Calculated properties

According to r2SCAN, fcc Al has a density of states within about 0.2 eV of the Fermi level of 0.358 states/eV per atom.
According to GFN1-xTB (tight binding), rock-salt TiC (uniaxially strained by -2% along [001]) has a lowest optical phonon at the zone centre (negative if imaginary) of 361.6 cm⁻¹.
According to PBE+D4, Cd1 S1 (space group #187) has a computed band gap of 0.00 eV. In the lab, Cd1 S1 (hexagonal (greenockite)) shows a band gap of 2.42 eV (direct).
At the PBE level, C3 Fe15 Ga2 Pr2 (space group #166) shows a volume of 12.8 Å³/atom.
At the AM05 level, YSc2In2N5 (space group Imm2) (remark: doubtful: it includes the strain energy of another functional's geometry) shows an energy of formation of -1.17 eV/atom.
At the PBEsol level, C1 O1 Pb1 V1 (space group #156) shows a volume of 15.6 Å³/atom.
According to PBE, ordered LiCl0.75Br0.25 (space group #12) (+2.4% (010) biaxial strain) has a mean electron mass of 0.45 m_e.
At the MACE-MPA-0 (machine-learned potential) level, Au3 Ga3 Hf2 (space group #38) (uniaxially strained by -1.6% along [001]) shows a volume of 17.5 Å³/atom.
According to LDA, C3 Cr4 N1 (space group #221) (remark: not the ground state) has a density of states within about 0.2 eV of the Fermi level of 1.107 states/eV per atom, a spin polarisation near the Fermi level of 36.29 % and a largest spin moment on one atom of 0.875 μB.
According to LDA, Ge5Sn (space group I-4m2) has a density of states within about 0.2 eV of the Fermi level of 0.047 states/eV per atom.
At the PET-OMat-S (machine-learned potential) level, Ag1 Pt7 (space group #225) shows an energy of formation of -0.01 eV/atom.
According to LDA (VWN), B2 Fe2 Lu1 (space group #139) has a computed band gap of 0.00 eV.
According to PBEsol, bcc Ta has a density of states within about 0.2 eV of the Fermi level of 1.305 states/eV per atom, a mean Fermi velocity of 6.127 10⁵ m/s and a melting point of 3065 K. Experiment gives it a melting point of 3287 K.
At the SevenNet-l3i5 (machine-learned potential) level, O5 Sb1 Ta1 (space group #63) shows a volume of 18.9 Å³/atom.
According to r²SCAN+D3(BJ), GaBP2 (space group R3m) (remark: doubtful: it includes the strain energy of another functional's geometry) has an energy of formation of -0.21 eV/atom.
At the PBEsol level, GaAlSb2 (space group P-4m2) (remark: doubtful) shows a static permittivity of 17.9.